DFT results

HSE06@PBE gives a (11-20)-oriented ordered In0.5Ga0.5P surface (P3m1) (8.0 Å thick film) an ionisation energy of 5.82 eV.
r2SCAN+SOC predicts that a neutral Pd-on-Pt antisite in Sc5PtPd2 (Fmmm) (32-atom cell) has an electronic DOS in a window of about ±0.4 eV centered on the Fermi energy of 1.020 states/eV per atom.
PBEsol+SOC predicts that the (100) surface plane of EuPtGe3 (europium platinum germanide) (I4mm) (6.7 Å thick film) has a WF of 4.14 eV.
r2SCAN gives FeCoNi6B4 (iron cobalt nickel boride) (Amm2) a magnetic moment per atom of 0.33 μB per atom.
HSE06 predicts that a (110)-oriented intermetallic NbMnRuIr surface (F-43m) (6.5 Å thick film) has a magnetic moment per atom of 0.99 μB per atom.
BLYP predicts that Y incorporated on the Ba sublattice (Y_Ba) (site 1 of 3) in hexagonal perovskite Ba5O15Ta4 (site fraction 1/5) (remark: doubtful) has a total spin moment ms of the cell of 0.220 Bohr magnetons and a maximum site-projected spin moment of 0.073 Bohr magnetons.
OFR2 gives VRh3 (Pm-3m) an electronic DOS in a window of about ±0.4 eV centered on the Fermi energy of 0.733 states/eV per atom.
PBEsol predicts that a (110)-oriented intermetallic NbPt2 surface (I4/mmm) (11.9 Å thick film) has a WF of 4.92 eV.
HSE06 gives a neutral In vacancy defect (Vac_In) (site 1 of 2) in CaIn2SnO6 (calcium indium tin oxide) (R3) (30-atom host supercell) a total spin moment ms of the cell of 3 Bohr magnetons.
PBEsol predicts that ordered In0.5Ga0.5S0.5Se0.5 (Pmn21) has an a-axis lattice constant of 3.884 Å, a unit-cell edge length b of 4.525 Å, a c lattice constant of 10.34 Å, a mass density of 5.404 g/cm^3, a ⟨dNN⟩ of 2.423 Å and a smallest interatomic separation of 2.317 Å.
r2SCAN predicts that Zn incorporated on the Al sublattice (Zn_Al) in ordered Ga0.8Al0.2As0.8Sb0.2 (R3m) (site fraction 1/4) has a substitutional energy of 0.85 eV.
rVV10 gives Te incorporated on the P sublattice (Te_P) in ordered Ba0.5Sr0.5AgP (P-3m1) (site fraction 1/8) (remark: doubtful: it includes the strain energy of another functional's geometry) a substitutional energy of 0.10 eV.
PBEsol gives Co substituting for Ir in V6IrNi (Pm-3) (1 in 4) a substitutional energy of 1.12 eV.
PBEsol predicts that Ca incorporated on the Sr sublattice (Ca_Sr) in SrPtAs (strontium platinum arsenide) (I41md) (site fraction 1/10) has a substitutional energy of 0.06 eV.
MS1 gives CGeSiSn (Pmm2) an electronic DOS in a window of about ±0.2 eV centered on the Fermi energy of 0.158 states/eV per atom.
r2SCAN predicts that a neutral H interstitial (H_i) in AsRh2SiSr (I4mm) (25-atom host supercell) has a largest atomic shift in the host crystal of 0.094 Å.
PET-OMat-S (machine-learned potential) predicts that the (100) surface plane of BaZn2Sb2 (barium zinc antimonide) (P4/nmm) (10.1 Å thick film) has a γ_surf of 0.28 J/m^2.
PBEsol gives a neutral Hf vacancy defect (Vac_Hf) (site 1 of 2) in Hf2ZrNbN4 (hafnium zirconium niobium nitride) (Pmm2) (supercell size: 32 atoms, reference: pure elements) an energy of formation of 2.68 eV.
r2SCAN predicts that intermetallic Nb3Fe7CoAl (P3m1) (remark: not the ground state) has an electronic DOS in a window of about ±0.4 eV centered on the Fermi energy of 0.786 states/eV per atom, a spin polarization P close to the Fermi level of 18.88 % and a maximum site-projected spin moment of 2.563 Bohr magnetons.
HSE06 predicts that Al incorporated on the Fe sublattice (Al_Fe) (site 2 of 3) in intermetallic ScFe3 (R-3m) (11.1% Al-doped) has an electronic DOS in a window of about ±0.4 eV centered on the Fermi energy of 0.556 states/eV per atom, a spin polarization P close to the Fermi level of -40.24 %, a total spin moment ms of the cell of 18.2 Bohr magnetons and a maximum site-projected spin moment of 3.123 Bohr magnetons.
HSE06 predicts that ordered Cd0.25Hg0.75S0.25Te0.75 (Amm2) has a calculated band gap of 0.19 eV.
PBEsol predicts that Hf incorporated on the La sublattice (Hf_La) in LaMnNP (P4/nmm) (site fraction 1/8) has an a-axis lattice constant of 3.745 Å, a c lattice constant of 8.069 Å, a mean dopant–neighbour distance over the 5 closest atoms of 2.344 Å and a per-atom volume change ΔV/V0 of -2.454 %.
HSE06 predicts that Ga substituting for Zn in TiNbZn4 (F-43m) (1 in 16) has an electronic DOS in a window of about ±0.4 eV centered on the Fermi energy of 0.689 states/eV per atom.
PBEsol predicts that a (110)-oriented intermetallic VCr surface (Imma) (9.4 Å thick film) has a WF of 4.11 eV.
B3PW91 gives zircon-type ScVO4 (I41/amd) a calculated widest gap in the density of states around EF of 4.428 eV and a calculated HOMO-LUMO energy gap ΔEHL of 4.428 eV. Experiment gives it an optical gap of 3.49 eV (77 K, lowest band of the luminescence excitation spectrum).
HSE06 gives intermetallic LaPd4Hg (F-43m) a calculated band gap of 0.00 eV.
r2SCAN predicts that the (110) surface of Hf2NbGa (P4/mmm) (4.9 Å film) has an electronic DOS in a window of about ±0.2 eV centered on the Fermi energy of 1.120 states/eV per atom.
r2SCAN gives a neutral H interstitial in zeta-V2O5 (C2/m) (42-atom cell, O-rich) an energy of formation of -0.76 eV.
HSE06 predicts that a neutral Ba vacancy defect (Vac_Ba) (next to 6 Se) in Ba3PoSe2 (P-3m1) (supercell size: 24 atoms, reference: pure elements) (remark: doubtful: it includes the strain energy of another functional's geometry) has an energy of formation of 6.95 eV.
r2SCAN gives a (001)-oriented intermetallic Pd5Al2 surface (C2/c) (3.6 Å thick film) (remark: doubtful) an electronic DOS in a window of about ±0.2 eV centered on the Fermi energy of 0.341 states/eV per atom.
PBEsol gives LaCoGa6 (P4/mmm) an electronic DOS in a window of about ±0.4 eV centered on the Fermi energy of 0.412 states/eV per atom.
PET-MAD-S 1.6 (machine-learned potential) gives a (001)-oriented intermetallic Ru2Rh3Pt4 surface (C2/m) (11.6 Å thick film) a γ_surf of 1.95 J/m^2.